Task: estimate the DFT-PBEsol result for Cu3Ag (Cmmm).
Answer: average volume per atom 12.8 Å3/atom

Q: What does hybrid DFT (HSE06) give for Mg4SSe3 (Pm-3m)?
A: The calculated energy band gap is 2.80 eV.

Q: What does LAK give for Ru2CuAl (P4/mmm, #123)?
A: The heat of formation is -0.19 eV per atom.

Q: What does DFT (LDA) give for LaAg5 (P6/mmm, #191)?
A: The average volume per atom is 19.7 Å3/atom.

Task: estimate the hybrid DFT (HSE06) result for Mg2ZrTi3O10 (Cm, #8).
Answer: average volume per atom 11.8 Å3/atom

Task: estimate the optB86b-vdW result for Sn5C (P-6m2, #187).
Answer: density of states N(E) averaged over approximately EF ± 0.4 eV 0.348 states/eV per atom

Task: estimate the HSEsol+SOC result for CaSF (C2/m, #12) (fixed BaSF cell).
Answer: lowest q = 0 optical phonon frequency ν_opt (minus sign if imaginary) -74.02 1/cm

Task: estimate the DFT-PBEsol result for B3P2N (P3m1, #156).
Answer: lowest q = 0 optical phonon frequency ν_opt (minus sign if imaginary) 136.7 1/cm

Q: What does LDA (VWN) give for TiC (P-6m2, #187)?
A: The density of states N(E) averaged over approximately EF ± 0.2 eV is 0.219 states/eV per atom and the average Fermi velocity is 2.591 10⁵ m/s.

Q: What does DFT-PBEsol give for LaZrGe (P4/nmm, #129)?
A: The intraband plasma frequency ωp (isotropic average) is 2.857 eV, the ωp (basal plane) is 3.138 eV, the ħω_p,c is 2.192 eV, the direction-averaged resistivity scaling figure of merit (ρ0λ) is 14.91 10⁻¹⁶ Ω m², the ρλ figure of merit for basal-plane transport is 12.38 10⁻¹⁶ Ω m² and the c-axis resistivity–mean free path product is 25.23 10⁻¹⁶ Ω m².

Q: What does hybrid DFT (HSE06) give for ordered In0.5Ga0.5O (R-3m, #166)?
A: The average volume per atom is 12.6 Å3/atom.

Task: estimate the DFT-PBEsol result for HgZn3S2Se2 (Pmm2).
Answer: heat of formation -0.59 eV per atom

Q: What does DFT (r2SCAN) give for InPb (P4/mmm, #123)?
A: The calculated energy band gap is 0.00 eV.
Measurements on InPb (phase not stated) find a band gap of 0 eV (a metal, no gap).

Q: What does DFT-PBEsol give for Ti2Ni (I4/mmm) (+1.2% biaxial strain in the (001) plane)?
A: The density of states N(E) averaged over approximately EF ± 0.2 eV is 0.740 states/eV per atom, the average Fermi velocity is 3.484 10⁵ m/s, the E_strain is 1.976 meV per atom and the mean in-plane normal stress in the tension-positive convention is 2.280 GPa.

Q: What does SevenNet-l3i5 (machine-learned potential) give for CoNiCu10 (C2/m, #12)?
A: The average volume per atom is 11.6 Å3/atom.

Q: What does rVV10 give for tetradymite-type Bi2Se2Te (biaxially strained by -1.5% in the (0001) plane)?
A: The calculated energy band gap is 0.52 eV.
As measured, unstrained Bi2Se2Te (alloy, R-3m) has a band gap of 0.25 eV (ARPES at 10-80 K).

Task: estimate the hybrid DFT (HSE06) result for TiNb (Cmmm, #65).
Answer: calculated energy band gap 0.00 eV

Task: estimate the hybrid DFT (HSE06) result for ordered BaSe0.5Te0.5 (R-3m, #166).
Answer: calculated direct band gap 2.702 eV

Q: What does PET-OMAD-S (machine-learned potential) give for Sc2O3 (R-3, #148) (remark: without LO-TO splitting)?
A: The highest optical phonon frequency at Γ is 639 1/cm.
As measured, Sc2O3 (Ia-3) has a highest zone-centre phonon of 669 cm⁻¹ (powder, Raman).

Q: What does hybrid DFT (HSE06) give for Ti2VWN2 (P4mm, #99)?
A: The heat of formation is -0.53 eV per atom.

Q: What does optB88-vdW give for Lu2AsBi (R-3m)?
A: The average volume per atom is 26.3 Å3/atom.

Q: What does r2SCAN+rVV10 give for NbCu5 (Cmmm, #65)?
A: The heat of formation is 0.11 eV per atom.

Task: estimate the DFT (r2SCAN) result for Cs2NbF4 (I4/mmm, #139).
Answer: heat of formation -2.50 eV per atom

Q: What does HSE12s give for Al4PAs2Sb (R3m, #160) (at a pressure of 6 GPa)?
A: The calculated energy band gap is 0.69 eV.

Task: estimate the rVV10 result for 3R-GaSe (+2% strain along the [1-100] axis, no transverse cell relaxation).
Answer: E_strain 2.677 meV per atom and tension-positive uniaxial stress 1.643 GPa

Q: What does vdW-DF2 give for ordered Sn0.125Ge0.125Si0.75 (Pm, #6)?
A: The calculated energy band gap is 0.00 eV.

Task: estimate the DFT-PBEsol result for Na2Al2STeSe2 (C2, #5) (fixed Ag2Al2STeSe2 cell).
Answer: lowest q = 0 optical phonon frequency ν_opt (minus sign if imaginary) 21.27 1/cm, direction-averaged optical dielectric constant 5.197 and mean long-wavelength refractive index 2.280

Q: What does optB88-vdW give for InSbTe3 (R3m) (+4.5% shear strain between [1-100] and [0001])?
A: The lowest q = 0 optical phonon frequency ν_opt (minus sign if imaginary) is 26.10 1/cm.

Task: estimate the HSE12s result for TiPtHg (P4/nmm, #129).
Answer: calculated energy band gap 0.00 eV

Task: estimate the DFT (r2SCAN) result for TaRu2Pt (I-4m2).
Answer: density of states N(E) averaged over approximately EF ± 0.2 eV 0.601 states/eV per atom, average Fermi velocity 4.232 10⁵ m/s, intraband plasma frequency ωp (isotropic average) 4.670 eV, ωp (basal plane) 4.814 eV, ħω_p,c 4.369 eV and direction-averaged resistivity scaling figure of merit (ρ0λ) 11.43 10⁻¹⁶ Ω m²

Q: What does MACE-MPA-0 (machine-learned potential) give for Nb2Cr3Co (R-3m, #166) (remark: without LO-TO splitting)?
A: The highest optical phonon frequency at Γ is 238 1/cm.

Task: estimate the DFT-PBEsol result for FrCs2K3Br6 (C2/m, #12).
Answer: direction-averaged optical dielectric constant 2.687 and mean long-wavelength refractive index 1.639